Simulation summary

Crystal; Space group; Case; Method; Remark; Calculated band gap [eV]; observed
In5AlP4As2; P3m1, no. 156; (0001) biaxial strain, ε = +1.6%; PBEsol+SOC; -; 0.25; -
LiCuGa2Se4; I-4, no. 82; -0.75% uniaxial deformation along [110]; r²SCAN; -; 1.38; -
Ga2In2BN5; Imm2, no. 44; -; vdW-DF-C09; -; 0.84; -
Ga5P4As; I-4m2; -; AM05; -; 1.43; Ga5P4As (alloy, F-43m): band gap = 2.2 eV (300 K)
ZrPtSn; F-43m, no. 216; +3% [001] uniaxial strain, lateral dimensions fixed; DSH; -; 0.95; -
SrAg4; I4/mmm, no. 139; -; HSE12; -; 0.00; -
BaSrCrTaO6; F-43m, no. 216; at 8 GPa; HSE12; not the ground state; 4.32; -
ordered Ba1.5Sr0.5SiS4; C2, no. 5; -; r²SCAN; -; 3.50; -
Ta2O5; Cmmm; +3.6% biaxial strain in the (100) plane; r²SCAN; -; 2.55; unstrained Ta2O5 (Amm2): band gap = 4.0 eV (powder, diffuse reflectance)
Mg3BN3; P4/mmm; -1.2% uniaxial strain along [001]; HSE; -; 1.06; -
VCrNi8; P4/m, no. 83; biaxially strained by +2.4% in the (001) plane, cell otherwise fixed; HSE; -; 0.00; -
ordered Mg0.5Cd0.5B2C2; P2/m, no. 10; -; DD-r²SCANH; -; 1.50; -
BaCaPBr; R-3m, no. 166; -; HSE; -; 2.89; -
BiGaO3; Cm, no. 8; -; HISS; -; 3.88; -
GeSe; P3m1; -; r²SCAN+rVV10; -; 0.24; GeSe (orthorhombic, Pnma): band gap = 1.16 eV
Au5InP; P4/mmm; -; HSE12+SOC; -; 0.00; -
CdBe2S2Se; Imm2, no. 44; -; v2-sregTM; -; 1.93; -
CaAgAs; F-43m, no. 216; fixed CaAgSb cell; M05-2X; -; 2.12; -
Sr2P; Pnnm, no. 58; -; BLYP; -; 0.00; -
Cu2HgSiSTeSe2; Cm, no. 8; -; GGA-PBEsol; doubtful: the gap is so narrow that the bands may be crossed or inverted; 0.02; -
MoRh6Sn; P4/mmm, no. 123; -; HSE; -; 0.00; -
NiCuSn2; P-3m1, no. 164; -; rVV10; -; 0.00; -
Ga4AlP5; I-4; -; mTASK; -; 2.65; -
MgSn2Sb2; Cmc21, no. 36; -; optB88-vdW; -; 0.00; -
MgPd5; Cmmm, no. 65; (001) biaxial strain, ε = +1.2%; rMS-RPBEl; -; 0.00; -
CoMn; Pm-3m, no. 221; -; PBEsol+SOC; -; 0.00; -
Pd2CuSn4; R-3m, no. 166; (10-10) biaxial strain, ε = +0.8%; HSE12; -; 0.00; -
TlZnInCl6; P312, no. 149; -; DD-r²SCANH; -; 6.06; -
Ag2ZnPbTe4; I-42m, no. 121; at 1 GPa; HSE; -; 0.00; -
ordered ZrI0.5Cl0.5Br2; Pm, no. 6; -; HSE06+D3(BJ); -; 0.64; -
Ag4Zn2Si2Se3S5; P1; -; GW (G₀W₀@r²SCAN); -; 2.61; -
KNCO; R3m; -; LAK; -; 4.47; -